Q: What does DFT-r2SCAN give for Fe3MnPd2Pt2 (space group P4mm)?
A: The density of states within about 0.2 eV of the Fermi level is 0.592 states/eV per atom, the spin polarisation near the Fermi level is -59.01 % and the largest spin moment on one atom is 4.130 μB.

Q: What does PET-OMAD-S+D3(BJ) (machine-learned potential) give for S2Se6SiSn3 (space group P-3m1)?
A: The bulk modulus is 46 GPa.

Task: estimate the r2SCAN+D3(BJ) result for wurtzite SeZn.
Answer: volume 22.2 Å³/atom
Experiment gives it a volume of 22.39 Å³/atom (diffraction).

Task: estimate the DFT-PBEsol result for CoO4S (space group Cmcm) (in the ferromagnetic phase).
Answer: largest spin moment on one atom 2.692 μB
When CoO4S (α, Cmcm) is measured, the ordered moment is 3.3 μB (for Co, 4.2 K).

Task: estimate the rev-vdW-DF2 result for B3InN4 (space group P-6m2).
Answer: density 3.483 g/cm³, mean distance to the nearest neighbour 1.702 Å, lattice constant a 2.947 Å, lattice constant c 12.88 Å and mean distance from the In site to its 3 nearest neighbours 1.702 Å

Q: What does DFT-PBE give for CInPr3 (space group Pm-3m)?
A: The density of states within about 0.2 eV of the Fermi level is 3.952 states/eV per atom, the spin polarisation near the Fermi level is 84.89 % and the largest spin moment on one atom is 1.889 μB.

Task: estimate the DFT-PBE result for MgSSeZn (space group Pmm2) (remark: without LO-TO splitting).
Answer: top optical phonon 331 cm-1

Task: estimate the DFT-PBEsol result for NbO6Pb2Zr (space group P4mm).
Answer: energy of formation -2.28 eV/atom

Q: What does DFT-PBEsol give for HfO2 (space group P42/nmc)?
A: The mean electronic relative permittivity is 4.988, the long-wavelength refractive index (mean over directions) is 2.233 and the birefringence (extraordinary less ordinary index) is -0.115.
In experiments on HfO2 (phase not stated), the electronic permittivity is 4 (refractive index squared) and the refractive index is 1.95 (infrared).

Task: estimate the DFT-PBEsol result for a sheet of BiSbSe3.
Answer: mean distance to the nearest neighbour 2.806 Å, height between the outermost atoms 6.928 Å, lattice constant a 4.053 Å, lattice constant b 7.040 Å and mean distance from the Se site to its first shell of neighbours 2.916 Å

Task: estimate the DFT-PBEsol result for SnTh (space group Pm-3m).
Answer: density of states within about 0.2 eV of the Fermi level 1.647 states/eV per atom and mean Fermi velocity 3.636 10⁵ m/s

Q: What does DFT-PBEsol give for Fe6CoNi (space group Amm2)?
A: The lattice constant a is 2.810 Å, the lattice constant b is 7.915 Å, the lattice constant c is 7.915 Å, the density is 8.542 g/cm³, the mean distance to the nearest neighbour is 2.409 Å and the shortest distance from Ni to its first shell of neighbours is 2.415 Å.

Task: estimate the RPBE result for rutile-type O2Zr.
Answer: lowest optical phonon at the zone centre (negative if imaginary) 108.9 cm⁻¹, mean electronic relative permittivity 5.064, long-wavelength refractive index (mean over directions) 2.250 and birefringence (extraordinary less ordinary index) 0.150
In the lab, O2Zr (phase not stated) shows an electronic permittivity of 4.8 (from refractive index squared), a refractive index of 2.1 (at 633 nm) and a size of the birefringence of 0.07.

Task: estimate the vdW-DF-cx result for Hf2N5Ti2Zr (space group Imm2) (+3% (001) biaxial strain).
Answer: volume 11.3 Å³/atom

Q: What does MACE-MPA-0+D3(BJ) (machine-learned potential) give for O4SiZr (space group R-3m)?
A: The energy of formation is -2.69 eV/atom.
As measured, O4SiZr (phase not stated) has a formation enthalpy of -2033 kJ/mol (298 K).

Task: estimate the DFT-PBE result for a two-dimensional crystal of BrClO2V2.
Answer: density of states at the Fermi level 0.859 states/eV per atom, spin polarisation near the Fermi level 100 % and largest spin moment on one atom 1.856 μB

Q: What does DFT-r2SCAN give for Al5W (space group P6_322)?
A: The volume is 15.1 Å³/atom.

Q: What does DFT-PBE give for CoFe2 (space group Fmmm) (-3% biaxial strain in the (001) plane, other dimensions held)?
A: The mean distance to the nearest neighbour is 2.395 Å, the shortest distance from Fe to its first shell of neighbours is 2.395 Å and the longest distance from Fe to its first shell of neighbours is 2.453 Å.

Q: What does DFT (LDA) give for BiCa6N2Sb (space group Fm-3m)?
A: The energy of formation is -1.28 eV/atom.

Q: What does DFT-r2SCAN give for ordered W0.5Mo0.5O3 (space group P4/mmm) (ordered, space group P4/mmm, 33% unlike pairs)?
A: The volume is 13.7 Å³/atom.

Task: estimate the DFT-PBEsol result for Ge2Sb2Se5 (space group Cm) (biaxially strained by +1.6% in the (010) plane, cell otherwise fixed).
Answer: energy relative to the unstrained cell 3.448 meV/atom and mean in-plane stress, positive in tension 1.327 GPa

Q: What does PBE+D3(BJ) give for S5Se5Sn3Ti2 (space group P3m1) (-1.5% (0001) biaxial strain)?
A: The lattice constant a is 3.589 Å, the lattice constant c is 29.52 Å, the density is 5.076 g/cm³, the mean distance to the nearest neighbour is 2.563 Å, the shortest distance from S to its first shell of neighbours is 2.431 Å and the longest distance from S to its first shell of neighbours is 2.567 Å.

Q: What does SevenNet-0 (machine-learned potential) give for Ag4As2Na (space group R-3m)?
A: The elastic constant C44 is 7.78 GPa.

Q: What does DFT-PBEsol give for CGe4Si4Zr (space group Cm) (remark: doubtful)?
A: The density of states within about 0.2 eV of the Fermi level is 0.346 states/eV per atom.